Within hybrid DFT (HSE06), Cd3TeS2 (#43) is found to have a calculated E_g (direct) of 1.63 eV, a calculated band-gap energy (incl. SOC) of 1.52 eV, a crystal density of 5.15 g/cm³ and an energy relative to competing phases of 27 meV atom⁻¹.

Within hybrid DFT (HSE06), CaNb2O4 (#57) is found to have a calculated E_g (direct) of 2.40 eV, a crystal density of 5.52 g/cm³ and an energy relative to competing phases of 18 meV atom⁻¹.

Within hybrid DFT (HSE06), NH4ScAs2O7 (#14) is found to have a calculated E_g (direct) of 6.01 eV, a calculated band-gap energy (incl. SOC) of 5.95 eV, a crystal density of 3.00 g/cm³ and an energy relative to competing phases of 30 meV atom⁻¹.

Ac2SnI2 (#166) was studied in hybrid DFT (HSE06), where its calculated E_g (direct) equals 0.84 eV.

Within hybrid DFT (HSE06), AgIn2PSe2 (#119) is found to have a calculated E_g (direct) of 0.86 eV.

Sr2Mg(BO3)2 (C2/m) was studied in hybrid DFT (HSE06), where its calculated E_g (direct) equals 6.59 eV. When Sr2Mg(BO3)2 (C2/m) is measured, the optical gap is 7.21 eV (single crystal, UV cut-off edge in transmission).

Within hybrid DFT (HSE06), CdBe2Se3 (#36) is found to have a calculated E_g (direct) of 3.41 eV, a crystal density of 5.02 g/cm³ and an energy relative to competing phases of 30 meV atom⁻¹.

Ca2LaTaO6 (#7) was studied in hybrid DFT (HSE06), where its calculated E_g (direct) equals 5.92 eV and its calculated band-gap energy (incl. SOC) equals 5.73 eV.

Gd2S3-type yttrium(III) oxide (#62) was studied in hybrid DFT (HSE06), where its calculated E_g (direct) equals 4.27 eV. Experimentally, Y2O3 (cubic, Ia-3) has a band gap of 5.6 eV.

Er4Zr3O12 (#2) was studied in hybrid DFT (HSE06) (remark: 4f levels left out), where its calculated E_g (direct) equals 6.01 eV and its calculated band-gap energy (incl. SOC) equals 5.84 eV.

ilmenite-type MgSnO3 (R-3) was studied in hybrid DFT (HSE06), where its calculated E_g (direct) equals 4.82 eV, its crystal density equals 5.64 g/cm³ and its energy relative to competing phases equals 15 meV atom⁻¹.

Within hybrid DFT (HSE06), Sr6BiFe(BO3)6 (#148) is found to have a calculated E_g (direct) of 3.32 eV.

Within hybrid DFT (HSE06), MgZn2P2 (P-3m1) is found to have a calculated E_g (direct) of 2.18 eV.

orthorhombic distrontium germanide (#62) was studied in r²SCANh, where its calculated E_g (direct) equals 1.04 eV, its calculated band-gap energy (incl. SOC) equals 1.03 eV, its crystal density equals 4.07 g/cm³ and its energy relative to competing phases equals -61 meV atom⁻¹.

Within hybrid DFT (HSE06), zinc-blende indium(III) phosphide (#216) is found to have a calculated E_g (direct) of 1.35 eV. When InP (F-43m) is measured, the band gap is 1.34 eV (zincblende, 300 K, direct).

Al2BiAs (#115) was studied in hybrid DFT (HSE06), where its calculated E_g (direct) equals 0.79 eV.

MgHg2CdSe4 (I-42m) was studied in hybrid DFT (HSE06), where its calculated E_g (direct) equals 1.13 eV and its calculated band-gap energy (incl. SOC) equals 1.01 eV.

Within r²SCAN+rVV10, ScSb3Te6 (#11) is found to have a calculated E_g (direct) of 0.48 eV.

Ba4Pt3O9 (#1) was studied in hybrid DFT (HSE06), where its calculated E_g (direct) equals 3.59 eV, its crystal density equals 8.40 g/cm³ and its energy relative to competing phases equals -19 meV atom⁻¹.

Within hybrid DFT (HSE06), Li2NiO3 (#12) is found to have a calculated E_g (direct) of 3.17 eV.

gallium(II) selenide (#140) was studied in r²SCAN+rVV10, where its calculated E_g (direct) equals 0.17 eV. Experiment gives GaSe (hexagonal layered) a smallest direct gap of 2.2 eV.

MgCd2S3 (#36) was studied in hybrid DFT (HSE06), where its calculated E_g (direct) equals 2.93 eV, its crystal density equals 3.90 g/cm³ and its energy relative to competing phases equals 5 meV atom⁻¹.

Na2Y2B2TeO10 (#14) was studied in hybrid DFT (HSE06), where its calculated E_g (direct) equals 5.09 eV.

monoclinic digallium triselenide was studied in hybrid DFT (HSE06), where its calculated E_g (direct) equals 2.11 eV. In experiments on Ga2Se3 (Cc), the band gap is 1.98 eV (β, 300 K, electrical).